First-principles data

Ga<sub>5</sub>As<sub>3</sub>Te<sub>3</sub> in #25 by HSE => computed least direct gap 0.25 eV
Pb<sub>2</sub>PtO<sub>4</sub> in #135 by HSE => computed least direct gap 1.88 eV, density 9.55 g/cm³, energy above competing phases -23 meV/atom
In<sub>2</sub>Ti<sub>2</sub>O<sub>7</sub> in #227 by r2SCANh => computed least direct gap 2.10 eV, density 5.97 g/cm³, energy above competing phases 111 meV/atom
La<sub>4</sub>Ti<sub>3</sub>O<sub>12</sub> in #148 by HSE => computed least direct gap 4.56 eV; vs observed: band gap 3.95 eV (powder, diffuse reflectance onset)
scheelite hafnium germanate by HSE => computed least direct gap 6.36 eV, computed band gap with spin-orbit coupling 6.20 eV
MgCdZn<sub>2</sub>Te<sub>4</sub> in #121 by HSE => computed least direct gap 2.24 eV
silver tetrathiotungstate in #121 by vdW-DF-cx => computed least direct gap 1.62 eV
Rb2TeS in Pnma by HSE => computed least direct gap 2.71 eV
Pb<sub>3</sub>P<sub>4</sub>O<sub>13</sub> in #2 by HSE06+D3 => computed least direct gap 5.57 eV, density 5.81 g/cm³, energy above competing phases -2 meV/atom
NaTaN<sub>2</sub> in #166 by HSE => computed least direct gap 2.94 eV, computed band gap with spin-orbit coupling 2.22 eV, density 8.10 g/cm³, energy above competing phases -160 meV/atom
BaTi4O9 in Pmmn by HSE => computed least direct gap 4.68 eV
delafossite copper indium oxide in #166 by HSE => computed least direct gap 2.64 eV, computed band gap with spin-orbit coupling 1.68 eV